Task: estimate the PBEsol result for rhombohedral Cs2WBr3Cl3 (space group R-3m) (2/2 SL).
Answer: D_calc 4.743 g/cc, mean nearest-neighbour (NN) spacing 2.699 Å, lattice parameter a 7.351 Å, c lattice constant 35.71 Å, average distance between each Cl atom and its closest neighbour 2.364 Å and average distance between each Br atom and its closest neighbour 2.517 Å

Task: estimate the r²SCAN result for monoclinic In4AsPSb2 (space group Pm) (1/1 SL).
Answer: D_calc 5.400 g/cc, mean nearest-neighbour (NN) spacing 2.655 Å, lattice parameter a 7.690 Å, b lattice parameter 4.444 Å, c lattice constant 7.712 Å and angle β between the conventional lattice vectors a and c 109.4 deg

Task: estimate the PBEsol result for orthorhombic PtAu (space group Cmmm) (1/1 SL).
Answer: D_calc 20.23 g/cc, mean nearest-neighbour (NN) spacing 2.778 Å, lattice parameter a 2.778 Å, b lattice parameter 4.811 Å, c lattice constant 4.815 Å and average bond length from Au to its 10 closest atoms 2.778 Å

Task: estimate the PBE result for Nb3Ir (space group Pm-3n).
Answer: D_calc 11.35 g/cc, mean nearest-neighbour (NN) spacing 2.659 Å, lattice parameter a 5.165 Å and average bond length from Ir to its 12 closest atoms 2.887 Å
Experiment gives it a density of 11.52 g/cm³ and a = 5.136 Å (Cr3Si type (A15)).

Q: What does PBEsol give for orthorhombic RhNiCu (space group Imm2)?
A: The D_calc is 10.45 g/cc, the mean nearest-neighbour (NN) spacing is 2.538 Å, the lattice parameter a is 2.601 Å, the b lattice parameter is 3.558 Å, the c lattice constant is 7.728 Å and the average bond length from Rh to its 12 closest atoms is 2.567 Å.

Task: estimate the PBE result for orthorhombic iron diantimonide (space group Pnnm).
Answer: D_calc 8.025 g/cc, mean nearest-neighbour (NN) spacing 2.575 Å, lattice parameter a 5.757 Å, b lattice parameter 6.506 Å, c lattice constant 3.307 Å and average bond length from Fe to its 6 closest atoms 2.577 Å
Experimentally, it has a density of 8.27 g/cm³ (marcasite, from X-ray cell) and a = 5.833, b = 6.538, c = 3.197 Å (diffraction, on the paper's own axes).

Task: estimate the PBEsol result for trigonal InGaAl2N4 (space group P3m1) (3/3 SL).
Answer: D_calc 5.144 g/cc, mean nearest-neighbour (NN) spacing 1.929 Å, lattice parameter a 3.223 Å, c lattice constant 31.70 Å, average bond length from Ga to its 4 closest atoms 1.964 Å and average bond length from In to its 4 closest atoms 2.099 Å

Task: estimate the PBE result for tetragonal MnCoPtNi (space group P4/mmm).
Answer: D_calc 12.11 g/cc, mean nearest-neighbour (NN) spacing 2.539 Å, lattice parameter a 3.775 Å, c lattice constant 7.074 Å and average bond length from Mn to its 12 closest atoms 2.616 Å

Q: What does PBE give for hexagonal HfZrCN (space group P-6m2) (2/2 SL)?
A: The D_calc is 9.882 g/cc, the mean nearest-neighbour (NN) spacing is 2.286 Å, the lattice parameter a is 3.224 Å, the c lattice constant is 11.04 Å, the average bond length from N to its 6 closest atoms is 2.335 Å and the average bond length from C to its 6 closest atoms is 2.301 Å.

Task: estimate the PBEsol result for monoclinic Si3CSn2 (space group Cm).
Answer: D_calc 4.797 g/cc, mean nearest-neighbour (NN) spacing 2.159 Å, lattice parameter a 13.63 Å, b lattice parameter 3.213 Å, c lattice constant 5.684 Å and angle β between the conventional lattice vectors a and c 111.8 deg

Task: estimate the r²SCAN result for hexagonal La2Br3Cl3 (space group P-6) (3/3 SL).
Answer: D_calc 4.421 g/cc, mean nearest-neighbour (NN) spacing 2.993 Å, lattice parameter a 7.795 Å, c lattice constant 13.36 Å, average bond length from Br to its 3 closest atoms 3.115 Å and average bond length from Cl to its 3 closest atoms 2.981 Å

Task: estimate the PBEsol result for trigonal YAlN2 (space group P3m1).
Answer: D_calc 4.237 g/cc, mean nearest-neighbour (NN) spacing 1.977 Å, lattice parameter a 3.463 Å, c lattice constant 5.431 Å and average bond length from Al to its 4 closest atoms 2.006 Å

Task: estimate the r²SCAN result for rhombohedral Hf2ZrSnH8 (space group R-3m) (2/2 SL).
Answer: D_calc 7.678 g/cc, mean nearest-neighbour (NN) spacing 2.038 Å, lattice parameter a 3.295 Å, c lattice constant 79.36 Å, average bond length from Zr to its 8 closest atoms 2.080 Å and average bond length from Sn to its 8 closest atoms 2.751 Å

Task: estimate the PBEsol result for monoclinic Ga2AlInO6 (space group Cm) (1/1 SL).
Answer: D_calc 5.594 g/cc, mean nearest-neighbour (NN) spacing 1.859 Å, lattice parameter a 12.52 Å, b lattice parameter 3.115 Å, c lattice constant 5.882 Å and angle β between the conventional lattice vectors a and c 102.6 deg

Task: estimate the PBEsol result for orthorhombic SnPbGeSi (space group Pmm2) (1/1 SL).
Answer: D_calc 6.110 g/cc, mean nearest-neighbour (NN) spacing 2.640 Å, lattice parameter a 4.336 Å, b lattice parameter 4.344 Å, c lattice constant 6.156 Å and average bond length from Sn to its 4 closest atoms 2.635 Å

Task: estimate the PBE result for orthorhombic Hf2Zr2H7O (space group Cmm2) (1/1 SL).
Answer: D_calc 8.284 g/cc, mean nearest-neighbour (NN) spacing 2.077 Å, lattice parameter a 6.815 Å, b lattice parameter 6.832 Å, c lattice constant 4.843 Å and average bond length from Zr to its 8 closest atoms 2.108 Å

Q: What does PBEsol give for Hf2SO (space group P-6m2)?
A: The D_calc is 11.93 g/cc, the mean nearest-neighbour (NN) spacing is 2.413 Å, the lattice parameter a is 3.157 Å, the c lattice constant is 6.533 Å and the average bond length from Hf to its 6 closest atoms is 2.449 Å.

Q: What does PBE give for HfZrNb2N4 (space group Pmm2) (1 + 1 superlattice)?
A: The D_calc is 9.413 g/cc, the mean nearest-neighbour (NN) spacing is 2.229 Å, the lattice parameter a is 3.061 Å, the b lattice parameter is 5.562 Å, the c lattice constant is 5.300 Å and the average bond length from Zr to its 6 closest atoms is 2.288 Å.

Task: estimate the PBE result for rhombohedral AlInGa2SbAs3 (space group R3m) (1/1 SL).
Answer: D_calc 4.883 g/cc, mean nearest-neighbour (NN) spacing 2.554 Å, lattice parameter a 4.212 Å, c lattice constant 41.68 Å, average bond length from In to its 4 closest atoms 2.725 Å and average bond length from Al to its 4 closest atoms 2.532 Å

Task: estimate the r²SCAN result for orthorhombic NbCoPtAl (space group Pmmm).
Answer: D_calc 10.85 g/cc, mean nearest-neighbour (NN) spacing 2.637 Å, lattice parameter a 3.708 Å, b lattice parameter 3.750 Å, c lattice constant 4.117 Å and average bond length from Nb to its 12 closest atoms 2.730 Å

Q: What does PBEsol give for TiCrN2 (space group P4/nmm) (2 + 2 superlattice) (remark: not the ground state)?
A: The D_calc is 5.970 g/cc, the mean nearest-neighbour (NN) spacing is 2.031 Å, the lattice parameter a is 2.937 Å, the c lattice constant is 8.248 Å, the average bond length from Ti to its 6 closest atoms is 2.085 Å and the average bond length from Cr to its 6 closest atoms is 2.061 Å.

Task: estimate the PBE result for MgCdZn2S3Te (space group Pmm2) (3 + 3 superlattice).
Answer: D_calc 4.156 g/cc, mean nearest-neighbour (NN) spacing 2.463 Å, lattice parameter a 4.094 Å, b lattice parameter 4.140 Å, c lattice constant 34.74 Å and average bond length from Cd to its 4 closest atoms 2.645 Å

Q: What does PBE give for trigonal Li2BrCl (space group P-3m1) (3/3 SL)?
A: The D_calc is 2.824 g/cc, the mean nearest-neighbour (NN) spacing is 2.660 Å, the lattice parameter a is 3.776 Å, the c lattice constant is 18.47 Å, the average bond length from Cl to its 6 closest atoms is 2.624 Å and the average bond length from Br to its 6 closest atoms is 2.714 Å.

Q: What does PBE give for Bi2O2S (space group I4/mmm)?
A: The D_calc is 8.798 g/cc, the mean nearest-neighbour (NN) spacing is 2.511 Å, the lattice parameter a is 3.871 Å, the c lattice constant is 12.14 Å and the average bond length from S to its 22 closest atoms is 3.586 Å.